compound & lab value & functional & mean atomic volume [A^3/atom] \\
\hline
half-Heusler LuNiSb & volume = 20.04 Å³/atom (diffraction) & r²SCAN & 20.1 \\